First-principles data

When Ba2CaCrO6 (space group Fm-3m) is calculated with r²SCAN+U, harmonic, the softest zone-centre optic mode frequency (r²SCAN+U, negative when imaginary) is 76 1/cm, the ω_max(Γ) (r2SCAN+U, no LO-TO splitting) is 761 1/cm, the minimum phonon frequency over cell-doubling q-points calculated with r2SCAN+U (negative values indicate imaginary modes) is 56 1/cm, the wavenumber of the largest imaginary mode at the r²SCAN+U level (written as negative, 0 if absent) is 0 1/cm, the maximum phonon frequency (r2SCAN+U) is 761 1/cm and the average vibrational frequency from r2SCAN with a Hubbard U correction is 290 1/cm.
When tungsten(VI) oxide (WO3) (space group Pnma) is calculated with r²SCAN+U+rVV10, harmonic, the softest zone-centre optic mode frequency (r²SCAN+U, negative when imaginary) is 40 1/cm, the ω_max(Γ) (r2SCAN+U, no LO-TO splitting) is 1073 1/cm, the minimum phonon frequency over cell-doubling q-points calculated with r2SCAN+U (negative values indicate imaginary modes) is 26 1/cm, the wavenumber of the largest imaginary mode at the r²SCAN+U level (written as negative, 0 if absent) is 0 1/cm, the maximum phonon frequency (r2SCAN+U) is 1075 1/cm and the average vibrational frequency from r2SCAN with a Hubbard U correction is 405 1/cm.
We ran harmonic phonons (r²SCAN+U, with PBEsol+U's Born charges) on CaCdCo6F16 (space group I422) and found that its softest zone-centre optic mode frequency (r²SCAN+U, negative when imaginary) is -47 1/cm, its ω_max(Γ) (r2SCAN+U, no LO-TO splitting) is 462 1/cm, its minimum phonon frequency over cell-doubling q-points calculated with r2SCAN+U (negative values indicate imaginary modes) is -78 1/cm, its wavenumber of the largest imaginary mode at the r²SCAN+U level (written as negative, 0 if absent) is -78 1/cm and its maximum phonon frequency (r2SCAN+U) is 489 1/cm.
We ran harmonic phonons (r²SCAN+U, with PBEsol+U's Born charges) on Ba2CuTeO6 (space group I4/mmm) and found that its softest zone-centre optic mode frequency (r²SCAN+U, negative when imaginary) is 54 1/cm, its ω_max(Γ) (r2SCAN+U, no LO-TO splitting) is 710 1/cm, its minimum phonon frequency over cell-doubling q-points calculated with r2SCAN+U (negative values indicate imaginary modes) is 77 1/cm, its wavenumber of the largest imaginary mode at the r²SCAN+U level (written as negative, 0 if absent) is 0 1/cm, its maximum phonon frequency (r2SCAN+U) is 715 1/cm and its average vibrational frequency from r2SCAN with a Hubbard U correction is 297 1/cm.
When Bi2NiO6 (space group P4_2/mnm) is calculated with r²SCAN+U, harmonic, the softest zone-centre optic mode frequency (r²SCAN+U, negative when imaginary) is 64 1/cm, the ω_max(Γ) (r2SCAN+U, no LO-TO splitting) is 665 1/cm, the minimum phonon frequency over cell-doubling q-points calculated with r2SCAN+U (negative values indicate imaginary modes) is 45 1/cm, the wavenumber of the largest imaginary mode at the r²SCAN+U level (written as negative, 0 if absent) is 0 1/cm, the maximum phonon frequency (r2SCAN+U) is 670 1/cm and the average vibrational frequency from r2SCAN with a Hubbard U correction is 329 1/cm.
When RbPuCl6 (space group P-31c) is calculated with harmonic phonons (r²SCAN+U, with PBEsol+U's Born charges), the softest zone-centre optic mode frequency (r²SCAN+U, negative when imaginary) is 9 1/cm, the ω_max(Γ) (r2SCAN+U, no LO-TO splitting) is 319 1/cm, the minimum phonon frequency over cell-doubling q-points calculated with r2SCAN+U (negative values indicate imaginary modes) is -16 1/cm, the wavenumber of the largest imaginary mode at the r²SCAN+U level (written as negative, 0 if absent) is -16 1/cm and the maximum phonon frequency (r2SCAN+U) is 319 1/cm.
We ran r²SCAN+U, harmonic on Li4WO5 (space group P-1) and found that its softest zone-centre optic mode frequency (r²SCAN+U, negative when imaginary) is 71 1/cm, its ω_max(Γ) (r2SCAN+U, no LO-TO splitting) is 841 1/cm, its minimum phonon frequency over cell-doubling q-points calculated with r2SCAN+U (negative values indicate imaginary modes) is 44 1/cm, its wavenumber of the largest imaginary mode at the r²SCAN+U level (written as negative, 0 if absent) is 0 1/cm, its maximum phonon frequency (r2SCAN+U) is 860 1/cm and its average vibrational frequency from r2SCAN with a Hubbard U correction is 390 1/cm.
When cobalt tellurite (CoTeO3) (space group R-3) is calculated with harmonic phonons (r²SCAN+U+rVV10, with PBEsol+U's Born charges), the softest zone-centre optic mode frequency (r²SCAN+U, negative when imaginary) is 110 1/cm, the ω_max(Γ) (r2SCAN+U, no LO-TO splitting) is 752 1/cm, the minimum phonon frequency over cell-doubling q-points calculated with r2SCAN+U (negative values indicate imaginary modes) is 32 1/cm, the wavenumber of the largest imaginary mode at the r²SCAN+U level (written as negative, 0 if absent) is 0 1/cm, the maximum phonon frequency (r2SCAN+U) is 757 1/cm and the average vibrational frequency from r2SCAN with a Hubbard U correction is 331 1/cm.
We ran harmonic phonons (r²SCAN+U, with PBEsol+U's Born charges) on MnMoO4 (space group Cmcm) and found that its softest zone-centre optic mode frequency (r²SCAN+U, negative when imaginary) is 99 1/cm, its ω_max(Γ) (r2SCAN+U, no LO-TO splitting) is 928 1/cm, its minimum phonon frequency over cell-doubling q-points calculated with r2SCAN+U (negative values indicate imaginary modes) is 64 1/cm, its wavenumber of the largest imaginary mode at the r²SCAN+U level (written as negative, 0 if absent) is 0 1/cm, its maximum phonon frequency (r2SCAN+U) is 959 1/cm and its average vibrational frequency from r2SCAN with a Hubbard U correction is 367 1/cm. In experiments on MnMoO4 (C2/m), the highest zone-centre phonon is 944 cm⁻¹ (powder, Raman spectroscopy).